Simulation summary

We ran PET-OMat-S (machine-learned potential) on TaOS (#65) (at 4 GPa) and found that its atomic volume is 15 Å3/atom.
We ran r²SCAN on PbSiCSe (#160) (at 2 GPa) and found that its atomic volume is 23 Å3/atom.
We ran PET-MAD-S 1.6 (machine-learned potential) on α-NaS (+2% uniaxial strain along [11-20]) and found that its atomic volume is 22 Å3/atom. Experiment gives unstrained NaS (R-3m) a volume of 26.23 Å³/atom (diffraction).
We ran GGA-PBE on AlYIn2N4 (#156) (+2.25% biaxial strain in the (0001) plane) and found that its atomic volume is 16 Å3/atom.
When Al2PSb (R3m) is calculated with GGA-PBEsol, the atomic volume is 25 Å3/atom.
When ordered CdS0.5Te0.5 (#156) (+1.5% biaxial strain in the (0001) plane) is calculated with SCAN, the atomic volume is 30 Å3/atom.
We ran GGA-PBE on Na5LiF6 (C2/m) and found that its atomic volume is 12 Å3/atom.
We ran PET-OMAD-S (machine-learned potential) on rutile WO2 and found that its atomic volume is 11 Å3/atom. In the lab, WO2 (P21/c) shows a volume of 11.09 Å³/atom (diffraction).
We ran PET-OMat-S (machine-learned potential) on SnZnSc2O6 (#187) (at 2 GPa) and found that its atomic volume is 12 Å3/atom.
We ran GGA-PBEsol on Cs3RbClI3 (R-3m) (+1% biaxial strain in the (10-10) plane) and found that its atomic volume is 43 Å3/atom.
When Ir3LaGeSi (#191) (-1.5% biaxial strain in the (0001) plane) is calculated with GGA-PBEsol, the atomic volume is 17 Å3/atom.
We ran r²SCAN on VCsBr3 (#194) (+4.5% biaxial strain in the (10-10) plane) (remark: not the ground state) and found that its atomic volume is 35 Å3/atom. In experiments on unstrained VCsBr3 (P63/mmc), the volume is 31.36 Å³/atom (diffraction).
We ran LDA on CuGeSb2S5 (#156) (+1% biaxial strain in the (0001) plane) and found that its atomic volume is 20 Å3/atom.
When Ti3TaC4 (#215) is calculated with r²SCAN+SOC, the atomic volume is 13 Å3/atom.
We ran GGA-PBEsol on CuPd3 (#65) (-0.8% biaxial strain in the (001) plane) and found that its atomic volume is 14 Å3/atom.
When scheelite NbLaO4 (-1.5% biaxial strain in the (001) plane) is calculated with MACE-MPA-0 (machine-learned potential), the atomic volume is 14 Å3/atom. Experiment gives unstrained NbLaO4 (C2/c) a volume of 13.95 Å³/atom (diffraction).
We ran GGA-PBEsol on α-Bi (-1.5% biaxial strain in the (0001) plane) and found that its atomic volume is 34 Å3/atom. Experiment gives unstrained Bi (R-3m) a volume of 35.39 Å³/atom (diffraction).
When beta-GaSe is calculated with PET-MAD-S 1.6+D3(BJ) (machine-learned potential), the atomic volume is 24 Å3/atom. Experiment gives it a volume of 24.13 Å³/atom (diffraction).
When Ga2AlN3 (P3m1) is calculated with GGA-PBE, the atomic volume is 11 Å3/atom.
We ran PET-OMAD-S (machine-learned potential) on rock-salt ScS (#225) (+0.75% biaxial strain in the (110) plane) and found that its atomic volume is 17 Å3/atom. In experiments on unstrained ScS (Fm-3m), the volume is 17.23 Å³/atom (diffraction).
When TiHf2Pb3O9 (#123) (at 12 GPa) is calculated with MS2, the atomic volume is 13 Å3/atom.
When Pt3NiGeSi3 (Pm) (at 16 GPa) is calculated with PET-OMat-S (machine-learned potential), the atomic volume is 14 Å3/atom.
We ran EAM (force field) on NiCo3Cu4 (#123) and found that its atomic volume is 11 Å3/atom.
When Mo4Ti (#69) is calculated with EAM (force field), the atomic volume is 16 Å3/atom.